How well do first-principles methods describe Tc2O5F4 (P21/c)?

Volume
- calculated, r²SCAN+rVV10: 13.83 Å³/atom
- measured: 14.42 Å³/atom (133 K, diffraction)